Simulation summary

Within PET-OMat-S (machine-learned potential), B5NP4 in Cm (-1% [010] uniaxial strain) is found to have an atomic volume of 10.4 A^3/atom.
HfZn2SiO6 in R3 was studied in PBEsol+U, where its atomic volume equals 9.6 A^3/atom.
ordered W3Ga0.5Al0.5 in Pm-3 was studied in GGA-PBEsol, where its atomic volume equals 15.2 A^3/atom.
VNi4GeO8 in Imm2 was studied in PBE+U, where its atomic volume equals 10.4 A^3/atom.
SnMn3 in I4/mmm ((001) in-plane biaxial strain of +1.2%) was studied in CHGNet 0.3.0 (machine-learned potential) (remark: doubtful: it relaxed to a cell whose proportions differ from the given one's by over 8%), where its atomic volume equals 15.6 A^3/atom. As measured, unstrained SnMn3 (P63/mmc) has a volume of 15.77 Å³/atom (diffraction).
Co3PtSiS2 in R-3m (5 GPa) was studied in PET-OMat-S (machine-learned potential), where its atomic volume equals 12.9 A^3/atom.
fluorite-type lanthanum dihydride in Fm-3m was studied in r²SCAN, where its atomic volume equals 15.1 A^3/atom. As measured, it has a volume of 15.00 Å³/atom (diffraction).
SnMg4N4 in P-43m was studied in PET-MAD-S 1.6 (machine-learned potential), where its atomic volume equals 13.0 A^3/atom.
Within PET-MAD-S 1.6 (machine-learned potential), Mo2WN3 in P-3m1 is found to have an atomic volume of 10.0 A^3/atom.
Within AM05+U, CuGaSSe in Cc (+2.4% biaxial strain in the (100) plane) is found to have an atomic volume of 20.7 A^3/atom.
Mo3AlC2 in P63/mmc was studied in r²SCAN, where its atomic volume equals 12.4 A^3/atom.
Within GGA-PBE, ordered Cd0.5Zn0.5SnSb2 in I-4 (-1% [100] uniaxial strain) is found to have an atomic volume of 34.3 A^3/atom.
MoHfS2Te2 in P3m1 was studied in optB88-vdW, where its atomic volume equals 24.4 A^3/atom.
Within SevenNet-0 (machine-learned potential), TiFe3O6 in R3 (+2% biaxial strain in the (0001) plane) is found to have an atomic volume of 11.0 A^3/atom.
Within PET-MAD-S 1.6 (machine-learned potential), defect chalcopyrite CdAl2S4 in I-4 (+1.2% biaxial strain in the (110) plane) is found to have an atomic volume of 23.1 A^3/atom. Experiment gives unstrained CdAl2S4 (I-4) a volume of 22.82 Å³/atom (diffraction).
NaCl-type barium oxide (1 GPa) was studied in PET-MAD-S 1.6+D3(BJ) (machine-learned potential), where its atomic volume equals 20.8 A^3/atom.
Within PET-OMat-S (machine-learned potential), CoFe5Se6 in P-3m1 (+0.75% [11-20] uniaxial strain) is found to have an atomic volume of 16.5 A^3/atom.
Within GGA-PBEsol, ordered CsAg2Cl2I0.5Br0.5 in Pm is found to have an atomic volume of 31.0 A^3/atom.
Within EAM (force field), CuZr in Cm (remark: doubtful: it relaxed to a cell whose proportions differ from the given one's by over 8%) is found to have an atomic volume of 18.2 A^3/atom.
Within LDA, Sn4Ni3Co in R3 is found to have an atomic volume of 15.2 A^3/atom.
Ta2Nb2AsP3 in C2 was studied in GGA-PBE, where its atomic volume equals 16.4 A^3/atom.
MoZrC2 in R-3m (-1.2% [0001] uniaxial strain) was studied in optB88-vdW, where its atomic volume equals 11.5 A^3/atom.
LiPtF6 in R-3 (+0.75% biaxial strain in the (0001) plane) was studied in PET-OMat-S (machine-learned potential), where its atomic volume equals 13.4 A^3/atom.
Within GGA-PBEsol, Ti2BiLiO6 in R3 ((0001) in-plane biaxial strain of -1%) is found to have an atomic volume of 11.1 A^3/atom.
B2NP in P-3m1 (3 GPa) was studied in rVV10, where its atomic volume equals 10.4 A^3/atom.
T2-V5B2Si ((100) in-plane biaxial strain of +0.8%) was studied in PET-OMat-S (machine-learned potential), where its atomic volume equals 11.4 A^3/atom. Measurements on unstrained V5B2Si (I4/mcm) find a volume of 11.38 Å³/atom (diffraction).
Within GFN1-xTB (tight binding), ordered Ga0.75Al0.25As in P3m1 is found to have an atomic volume of 23.4 A^3/atom.
TiIrSi4 in R-3m (2 GPa) was studied in GGA-PBEsol, where its atomic volume equals 15.4 A^3/atom.
zinc-blende Si0.5Ge0.5 in F-43m was studied in MACE-MPA-0 (machine-learned potential), where its atomic volume equals 21.7 A^3/atom.
Within PET-MAD-S 1.6+D3(BJ) (machine-learned potential), cubic WCaSr2O6 (4 GPa) is found to have an atomic volume of 13.5 A^3/atom. In the lab, WCaSr2O6 (P21/c) at ambient pressure shows a volume of 13.84 Å³/atom (293 K, diffraction).
Within GGA-PBEsol, 2H-copper aluminum oxide ((0001) in-plane biaxial strain of +2%) is found to have an atomic volume of 10.3 A^3/atom. Measurements on unstrained CuAlO2 (P63/mmc) find a volume of 9.99 Å³/atom (diffraction).
half-Heusler SnPtTi in F-43m was studied in PET-OMat-S (machine-learned potential), where its atomic volume equals 20.2 A^3/atom. In the lab, it shows a volume of 19.48 Å³/atom (diffraction).